DFT results

KScO2 (space group R-3m), uniaxial strain ∥ [1-100]: -3%; GGA-PBEsol; lowest Γ-point phonon frequency excluding acoustic modes (imaginary reported as negative): 127.6 cm⁻¹
Zn7S3Se2Te2 (space group Imm2); GGA-PBE; harmonic mean of the directional hole effective masses: 0.375 mₑ
Re2Fe3C (space group P41212); GGA-PBE; maximum local spin moment: 1.590 μB
ordered Sn0.5Si0.5O2 (space group P21), [100]–[010] shear strain: +5.4%; GGA-PBEsol; conduction-band effective mass: 0.53 mₑ
ordered Hf0.75Ti0.25O2 (space group Pmm2); SCAN; harmonic mean of the directional hole effective masses: 1.682 mₑ
HfZrNb2O8 (space group P2/m), +1.5% uniaxial strain along [010]; PET-OMAD-S (machine-learned potential); mean atomic volume: 10 Å^3/atom
CuSe3 (space group P4/mmm); LDA; mean atomic volume: 20 Å^3/atom
InGaAlN3 (space group P3m1), ε_biax = -0.75% in the (0001) plane; HSE06@PBE; calculated minimum direct energy gap: 1.830 eV
chalcopyrite CuGaTe2; GGA-PBE; calculated bandgap energy: 0.2 eV; vs observed: band gap = 1.24 eV (chalcopyrite, direct)
Bi2Ga2As3Br3, two-dimensional (2D) nanosheet, in the unit cell of Bi2In2As3Br3; rVV10 (remark: doubtful); CBM depth below vacuum: 5.3 eV
SnCdO2 (space group P4mm); HSE06@PBE; calculated minimum direct energy gap: 1.450 eV
ordered HfS0.5Se1.5 (space group P3m1); GW (G₀W₀@PBE); calculated bandgap energy: 1.0 eV; vs observed: HfS0.5Se1.5 (alloy, P-3m1): band gap = 1.35 eV (300 K, optical absorption edge)
ScAl3O6 (space group Pm), in the unit cell of GaAl3O6; GGA-PBE; calculated minimum direct energy gap: 3.393 eV
BaSrTi2O6 (space group Pmm2), -1% biaxial strain in the (100) plane; PET-OMat-S+D3(BJ) (machine-learned potential) (remark: doubtful: the cell's symmetry or starting geometry may have kept it from a lower structure); ΔE vs. the undeformed cell: 0.548 meV per atom; avg. in-plane stress (+ = tension): -1.445 GPa
Mg5ZnO6 (space group Cmmm); MACE-MPA-0 (machine-learned potential); mean atomic volume: 10 Å^3/atom
NbP (space group I41md); r²SCAN; bulk elastic modulus: 195 GPa; vs observed: bulk modulus = 207 GPa (synchrotron XRD in a diamond anvil cell)
ordered Ga0.5Al0.5Sb (space group R3m); GW (G₀W₀@PBE); calculated bandgap energy: 0.6 eV
epsilon-Fe; r²SCAN (remark: doubtful); mean atomic volume: 10 Å^3/atom; vs observed: Fe (Im-3m): volume = 11.77 Å³/atom (300 K, diffraction)
Ta2O5 (space group C2/m), -1.5% (001) biaxial strain, out-of-plane dimension fixed; optB88-vdW; ΔE vs. the undeformed cell: 11.16 meV per atom; avg. in-plane stress (+ = tension): -9.209 GPa
NbH (space group I4/mmm), ε_biax = -1.5% in the (001) plane; r²SCAN; relative change in the (001) interplanar spacing: 1.683 %
ordered PtReS3.5Se0.5 (space group P3m1); r²SCAN (remark: doubtful: it includes the strain energy of another functional's geometry); formation energy from the elements: 0.0 eV/atom
HfN (space group Fm-3m), in the unit cell of InN; GGA-PBE (remark: without LO-TO splitting); ω_max(Γ): 387 cm⁻¹
Y4GaN5 (space group R-3m), in the unit cell of Sc4GaN5; AM05 (remark: doubtful: the gap is so narrow that the bands may be crossed or inverted); calculated minimum direct energy gap: 0.460 eV
HfZrS3O (space group Amm2); GGA-PBE; a-axis length: 3.557 angstrom; b: 8.698 angstrom; length of lattice vector c: 7.665 angstrom; crystallographic density D_x: 5.348 g cm⁻³; mean nearest-neighbor separation: 2.327 angstrom
TiCo2Be (space group Fm-3m), ε_biax = +1.5% in the (110) plane; GGA-PBEsol; mean atomic volume: 11 Å^3/atom
TiSnS3Se (space group P3m1); PBE+D3(BJ); mean atomic volume: 21 Å^3/atom
ordered Ge0.5Si0.5CrTe3 (space group R3), [1-100]–[11-20] shear strain: +0.75%; rVV10; maximum local spin moment: 2.996 μB; ΔE vs. the undeformed cell: 0.168 meV per atom; shearing stress: 0.253 GPa
AuCu3Sn4 (space group P2/m); PET-OMAD-S (machine-learned potential); mean atomic volume: 19 Å^3/atom
ordered Rb0.5Li0.5CuTe (space group P-3m1); GGA-PBEsol; formation energy from the elements: -0.5 eV/atom
cubic BaZrO3, ε_biax = +3% in the (001) plane; HSE; calculated minimum direct energy gap: 4.642 eV; vs observed: unstrained BaZrO3 (cubic perovskite, Pm-3m): smallest direct gap = 4.89 eV (UV-visible transmittance)
ordered Ge0.75Si0.25 (space group P3m1), uniaxial strain ∥ [1-100]: -1.2%; GGA-PBEsol; ΔE vs. the undeformed cell: 1.304 meV per atom; longitudinal stress in uniaxial tension (+) or compression (−): -1.645 GPa
Zr9Mo4Ni (space group P63/mmc); GGA-PBE; maximum local spin moment: 0.000 μB